DFT results

scheelite HfGeO₄ was studied in TASK, where its mean electron mass equals 0.79 m_e.
Within DFT (LDA), SnPbTe₂ in P4/mmm, No. 123 (superlattice with 1/1 periodicity) is found to have a volume of 31 Å³/atom.
Within r²SCAN+rVV10, NiPtO4 in P-3m1 (2 + 2 superlattice) is found to have an energy of formation of -0.7 eV/atom.
Within PET-OMat-S (machine-learned potential), CuGeAsTe in R3m, No. 160 is found to have a bulk modulus of 56 GPa.
In experiments on FeSi2 (P4/mmm), the formation enthalpy is -77.8 kJ/mol, or -0.269 eV/atom (tetragonal). FeSi₂ in P4/mmm, No. 123 was studied in DFT-r2SCAN, where its energy of formation equals -0.2 eV/atom.
As measured, CoNi (Fm-3m) has an ordered moment of 1.8 μB (for Co, neutron diffraction). CoNi in P4/nmm, No. 129 (superlattice with 4/4 periodicity) was studied in DFT (LDA), where its density of states within about 0.4 eV of the Fermi level equals 1.364 states/eV per atom, its spin polarisation near the Fermi level equals -44.59 % and its largest spin moment on one atom equals 1.541 μB.
Within DFT-PBEsol, LaLuV2O8 in I-4m2 (1 + 1 superlattice) is found to have an energy of formation of -3.1 eV/atom.
When SnO2 (Pbcn) is measured, the band gap is 3.74 eV (film, optical transmission). Within SCAN+rVV10, α-PbO2-type SnO₂ is found to have a computed band gap of 1.9 eV.
Within MACE-MPA-0 (machine-learned potential), Fe2CoPdNi4 in P4/mmm (1 + 1 superlattice) is found to have a shear modulus (Hill average) of 90.27 GPa, a Young's modulus (Hill average) of 234.5 GPa, an elastic constant C11 of 329.1 GPa, an elastic constant C12 of 92.00 GPa, an elastic constant C13 of 155.5 GPa and an elastic constant C33 of 286.4 GPa.
Cd₂TaN₃ in Cmc2₁, No. 36 was studied in DFT-PBEsol, where its hole mass (harmonic mean over directions) equals 1.336 m_e.
Within HSE03, HfMn4Zn in F-43m is found to have a density of states within about 0.4 eV of the Fermi level of 0.823 states/eV per atom.
Within DFT-PBEsol, Mn₅Fe in Cmmm, No. 65 (remark: doubtful) is found to have a volume of 11 Å³/atom.
Zn2Sn2Ge2P2BiAs in P1 (1 + 1 superlattice) was studied in BLYP, where its density of states within about 0.4 eV of the Fermi level equals 0.166 states/eV per atom.
CePtSi in I41md was studied in DFT-PBEsol, where its volume equals 20 Å³/atom.
Ba4Pt2CuAu in R3m (2 + 2 superlattice) was studied in DFT-r2SCAN, where its energy of formation equals -0.6 eV/atom.
Within DFT-r2SCAN, Co₂GaGe in Fm3̄m, No. 225 is found to have a density of states within about 0.4 eV of the Fermi level of 0.344 states/eV per atom, a spin polarisation near the Fermi level of 20.56 % and a largest spin moment on one atom of 0.806 μB.
MnP-type ZrTe in Pnma, No. 62 was studied in DFT-HSE06, where its computed band gap equals 0.0 eV.
Within PET-MAD-S 1.6 (machine-learned potential), Ag2AsPSe2 in P21/m (1 + 1 superlattice) is found to have a volume of 24 Å³/atom.
BaSrC₄ in Cm, No. 8 (superlattice with 1/1 periodicity) was studied in DFT-PBEsol, where its mean electron mass equals 0.56 m_e.
Within DFT-r2SCAN, LiIr₂Si in Fm3̄m, No. 225 is found to have a density of 14.51 g/cm³, a mean distance to the nearest neighbour of 2.498 Å, a lattice constant a of 5.769 Å and a mean distance from Ir to its 8 nearest neighbours of 2.498 Å.
Ba₂La₂Cu₂Se₃S₃ in P1̄, No. 2 (superlattice with 2/2 periodicity) was studied in DFT-r2SCAN (remark: doubtful), where its hole mass (harmonic mean over directions) equals 1.561 m_e.
Within DFT-r2SCAN, Cu₂SiGeAs₂Te₂ in R3m, No. 160 (superlattice with 2/2 periodicity) is found to have a volume of 24 Å³/atom.
Mn2FeNi in Cmmm was studied in PBEsol+DMFT, where its largest lasting moment of a d shell in the paramagnet equals 1.204 μB, its largest instantaneous moment of a d shell equals 2.351 μB and its mass enhancement of the quasiparticles equals 2.329.
Experiment gives V3Si (Pm-3n) a formation enthalpy of -154.9 kJ/mol (cubic). Within DFT (LDA), A15 V₃Si (remark: doubtful: it includes the strain energy of another functional's geometry) is found to have an energy of formation of -0.5 eV/atom.
FrCsPtH2 in P4/mmm (2 + 2 superlattice) was studied in DFT-r2SCAN, where its mean electron mass equals 0.47 m_e.
Within PET-OMAD-S (machine-learned potential), Cu6TiIn in P21/m (2 + 2 superlattice) is found to have a shear modulus (Hill average) of 51.17 GPa, a Young's modulus (Hill average) of 136.2 GPa, a Poisson's ratio (Hill average) of 0.331, a longitudinal speed of sound in a polycrystal of 4.823 km/s, a transverse speed of sound in a polycrystal of 2.427 km/s and an elastic Debye temperature of 344.6 K.
NbNiPd in Pmmm, No. 47 (superlattice with 1/1 periodicity) was studied in TPSS, where its density of states within about 0.4 eV of the Fermi level equals 0.717 states/eV per atom.
ZrSnSe₂S₂ in P4̄, No. 81 (superlattice with 2/2 periodicity) was studied in PET-OMat-S (machine-learned potential), where its bulk modulus equals 9 GPa.
Experimentally, Ce2O3 (P321) has a volume of 15.80 Å³/atom (diffraction). Within DFT-PBEsol, A-type Ce₂O₃ is found to have a volume of 15 Å³/atom.
Within DFT-PBEsol, CsTbS₂ in R3̄m, No. 166 is found to have a computed band gap of 0.2 eV.
Mn2Al4GaGe in P-6m2 (1 + 1 superlattice) was studied in DFT-r2SCAN (remark: doubtful), where its volume equals 15 Å³/atom.
Experiment gives CuAl0.5Ga0.5O2 (alloy, R-3m) a band gap of 2.84 eV (optical absorption). Cu2AlGaO4 in P-6m2 (2 + 2 superlattice) was studied in PBE0, where its computed band gap equals 3.6 eV.